| Formula | Space group | Case | Method | Remark | Atomic volume [Å³/atom] | experimental value |
|---|---|---|---|---|---|---|
| rhombohedral AuInAg | #166 | - | HSE06 | - | 22.4 | - |
| As4Se3SCl4 | Cm | - | SevenNet-0+D3(BJ) (machine-learned potential) | - | 24.0 | - |
| monoclinic Pb$_3$C$_2$Ge | #8 | - | HSE06 | - | 22.2 | - |
| monoclinic VMoSi$_4$ | #12 | - | PBEsol | - | 12.9 | - |
| rhombohedral CsLaS$_2$ | #160 | - | PBEsol | - | 31.6 | - |
| InSi | Cmcm | - | GAM | - | 19.9 | - |
| hexagonal SrRhP | #194 | - | r2SCAN | - | 21.5 | - |
| orthorhombic V$_2$Al | #63 | pressurized to 9 GPa | r2SCAN | - | 13.2 | - |
| hexagonal InPbSb | #186 | - | rSCAN | - | 32.1 | - |
| triclinic Pd$_2$P$_4$S$_5$O$_7$ | #1 | - | MACE-MPA-0 (machine-learned potential) | - | 17.6 | - |
| tetragonal InAl$_4$N$_2$As$_3$ | #119 | - | rVV10 | - | 18.5 | - |
| CaScCu2Ga2 | P-3m1 | - | LDA | - | 17.3 | - |
| rhombohedral Ga$_5$Al$_2$SbAs$_6$ | #160 | +2% [11$\bar{2}$0] uniaxial strain | PBEsol | - | 23.8 | - |
| hexagonal Zr$_4$SnC$_2$Se | #187 | - | HSE06 | - | 17.1 | - |
| tetragonal Ag$_2$ZnGa | #119 | - | SOGGA11 | - | 17.5 | - |
| Sr2CdSb2 | Cmc21 | - | PBEsol | - | 32.6 | - |
| tetragonal Sc$_3$Zn$_2$Sn | #123 | - | SevenNet-0 (machine-learned potential) | - | 20.1 | - |
| NbMnAl2 | Imm2 | - | MACE-MPA-0 (machine-learned potential) | - | 14.3 | - |
| CuAu2AsSe4 | I-42m | - | r2SCAN+SOC | - | 24.1 | - |
| rhombohedral In$_5$Ga$_3$As$_8$ | #160 | - | PET-OMAD-S (machine-learned potential) | - | 26.2 | - |
| 6H-SiC | P63mc | +0.5% biaxial strain in the (10-10) plane | GFN1-xTB (tight binding) | - | 11.4 | unstrained SiC (6-layer polytype, P63mc): volume = 10.36 Å³/atom (diffraction) |
| tetragonal Hf$_2$MnIr | #139 | - | r2SCAN+rVV10 | - | 16.3 | - |
| rhombohedral SnGeSTe | #160 | (0001) in-plane biaxial strain of +2.4% | PBEsol | - | 25.5 | - |
| rhombohedral PtNiSi$_4$ | #166 | - | PET-OMat-S (machine-learned potential) | - | 14.9 | - |
| orthorhombic CsMgAgS$_2$ | #67 | (010) in-plane biaxial strain of +3% | r2SCAN | - | 28.8 | - |
| CaZrN2 | R-3m | - | r2SCAN | - | 13.3 | - |
| Li2PdF3Cl | Amm2 | - | WC | - | 13.9 | - |
| hexagonal SrCuGe | #194 | - | HSE03 | - | 23.9 | - |
| PbSi8C | R3m | - | PET-OMat-S (machine-learned potential) | - | 19.9 | - |
| CaSrMgMoO6 | F-43m | - | HSE06 | - | 12.0 | - |
| rhombohedral FePtO$_3$ | #148 | - | PBEsol | not the ground state | 10.7 | - |
| cubic FeRhCoSi | #216 | - | MACE-MPA-0 (machine-learned potential) | - | 12.2 | - |